Calculated properties

Q: What does PBEsol give for TlPb2CmTe4 in I4/mmm (compare: mixture)?
A: The GGA-PBEsol atomic volume is 33.30 Å3/atom, the energy of formation ΔE_f (GGA-PBEsol) is -0.601 eV per atom and the maximum atomic moment m_max at the PBEsol level is 6.70 μ_B.

Task: estimate the PBEsol result for BaLaAlO4 in I4mm (compare: structure).
Answer: GGA-PBEsol atomic volume 13.33 Å3/atom and energy of formation ΔE_f (GGA-PBEsol) -3.148 eV per atom

When ZrOS (P213) is measured, the volume is 15.40 Å³/atom (diffraction).
Q: What does PBEsol give for ZrOS in R3̄m, No. 166 (compare: structure)?
A: The GGA-PBEsol atomic volume is 16.73 Å3/atom and the energy of formation ΔE_f (GGA-PBEsol) is -2.522 eV per atom.

Task: estimate the PBEsol result for BaBe(OH)4 in I4cm (compare: mixture).
Answer: GGA-PBEsol atomic volume 9.68 Å3/atom and energy of formation ΔE_f (GGA-PBEsol) -1.808 eV per atom

Q: What does PBEsol give for Rb2PtCl4 in P4/mmm (compare: mixture)?
A: The GGA-PBEsol atomic volume is 31.65 Å3/atom and the energy of formation ΔE_f (GGA-PBEsol) is -1.400 eV per atom.

When FeCaF5 (P21/c) is measured, the volume is 14.11 Å³/atom (diffraction).
Task: estimate the PBEsol result for FeCaF₅ in C2/c, No. 15 (compare: mixture).
Answer: GGA-PBEsol atomic volume 14.40 Å3/atom, energy of formation ΔE_f (GGA-PBEsol) -2.901 eV per atom and maximum atomic moment m_max at the PBEsol level 3.81 μ_B

Experiment gives Ru3LaB2 (P6/mmm) a volume of 13.63 Å³/atom (diffraction).
Task: estimate the PBEsol result for Ru₃LaB₂ in P6/mmm, No. 191 (compare: mixture).
Answer: GGA-PBEsol atomic volume 13.29 Å3/atom and energy of formation ΔE_f (GGA-PBEsol) -0.411 eV per atom

Experiment gives WCa3O6 (P21/c) a volume of 12.91 Å³/atom (diffraction) and a formation enthalpy of -2933 kJ/mol, or -3.0399 eV/atom (298 K).
Q: What does PBEsol give for double perovskite WCa₃O₆ (compare: structure)?
A: The GGA-PBEsol atomic volume is 12.68 Å3/atom and the energy of formation ΔE_f (GGA-PBEsol) is -2.893 eV per atom.

Q: What does PBEsol give for Os₂Sc in Fd3̄m, No. 227 (compare: structure)?
A: The GGA-PBEsol atomic volume is 16.32 Å3/atom and the energy of formation ΔE_f (GGA-PBEsol) is -0.282 eV per atom.

Q: What does PBEsol give for Hf3Ta2Ge3C in P63/mcm (compare: elements)?
A: The GGA-PBEsol atomic volume is 15.77 Å3/atom and the energy of formation ΔE_f (GGA-PBEsol) is -0.807 eV per atom.

Task: estimate the PBEsol result for TaCsTe₃ in P6₃/mmc, No. 194 (compare: unasked).
Answer: GGA-PBEsol atomic volume 34.30 Å3/atom and energy of formation ΔE_f (GGA-PBEsol) -0.582 eV per atom

Q: What does PBEsol give for ZnCu₂O₄ in Fd3̄m, No. 227 (compare: mixture)?
A: The GGA-PBEsol atomic volume is 10.10 Å3/atom, the energy of formation ΔE_f (GGA-PBEsol) is -0.721 eV per atom and the maximum atomic moment m_max at the PBEsol level is 0.86 μ_B.

Task: estimate the PBEsol result for ScNiAsO₆ in P312, No. 149 (compare: mixture).
Answer: GGA-PBEsol atomic volume 10.00 Å3/atom and energy of formation ΔE_f (GGA-PBEsol) -1.797 eV per atom

Q: What does PBEsol give for Mn₁₁SiO₂₄ in P2, No. 3 (compare: mixture)?
A: The GGA-PBEsol atomic volume is 8.79 Å3/atom, the energy of formation ΔE_f (GGA-PBEsol) is -1.802 eV per atom and the maximum atomic moment m_max at the PBEsol level is 2.23 μ_B.

Experiment gives Na2SO3 (P-3) a volume of 13.10 Å³/atom (diffraction) and a formation enthalpy of -1100.8 kJ/mol (298 K).
Q: What does PBEsol give for Na2SO3 in P-3 (compare: mixture)?
A: The GGA-PBEsol atomic volume is 13.17 Å3/atom and the energy of formation ΔE_f (GGA-PBEsol) is -1.729 eV per atom.

Task: estimate the PBEsol result for U₂Ca₂Na₁₃P₃ in R3̄m, No. 166 (compare: mixture).
Answer: GGA-PBEsol atomic volume 33.35 Å3/atom, energy of formation ΔE_f (GGA-PBEsol) -0.288 eV per atom and maximum atomic moment m_max at the PBEsol level 1.50 μ_B

Q: What does PBEsol give for Sn₂Cu₂Ba in C2/m, No. 12 (compare: mixture)?
A: The GGA-PBEsol atomic volume is 23.21 Å3/atom and the energy of formation ΔE_f (GGA-PBEsol) is -0.374 eV per atom.

Task: estimate the PBEsol result for MnHf3N3 in P4/mmm (compare: mixture).
Answer: GGA-PBEsol atomic volume 11.54 Å3/atom, energy of formation ΔE_f (GGA-PBEsol) -1.608 eV per atom and maximum atomic moment m_max at the PBEsol level 0.60 μ_B

When MnLi2O2 (P-3m1) is measured, the volume is 9.38 Å³/atom (diffraction).
Task: estimate the PBEsol result for 1T-MnLi₂O₂ (compare: mixture).
Answer: GGA-PBEsol atomic volume 8.98 Å3/atom, energy of formation ΔE_f (GGA-PBEsol) -1.583 eV per atom and maximum atomic moment m_max at the PBEsol level 4.04 μ_B

Task: estimate the PBEsol result for Bi₂CuLa in P4/nmm, No. 129 (compare: mixture).
Answer: GGA-PBEsol atomic volume 25.68 Å3/atom and energy of formation ΔE_f (GGA-PBEsol) -0.581 eV per atom

Task: estimate the PBEsol result for LiSr2FeN2 in P42/mnm (compare: mixture).
Answer: GGA-PBEsol atomic volume 17.58 Å3/atom, energy of formation ΔE_f (GGA-PBEsol) -0.531 eV per atom and maximum atomic moment m_max at the PBEsol level 2.17 μ_B

Task: estimate the PBEsol result for half-Heusler BiNiY (compare: mixture).
Answer: GGA-PBEsol atomic volume 21.75 Å3/atom and energy of formation ΔE_f (GGA-PBEsol) -0.735 eV per atom

Task: estimate the PBEsol result for Ti₂Fe₂Li₄O₉ in Cmmm, No. 65 (compare: mixture).
Answer: GGA-PBEsol atomic volume 9.69 Å3/atom, energy of formation ΔE_f (GGA-PBEsol) -2.231 eV per atom and maximum atomic moment m_max at the PBEsol level 3.41 μ_B

Task: estimate the PBEsol result for K₄TeI₂ in P4₁22, No. 91 (compare: mixture).
Answer: GGA-PBEsol atomic volume 54.07 Å3/atom and energy of formation ΔE_f (GGA-PBEsol) -1.189 eV per atom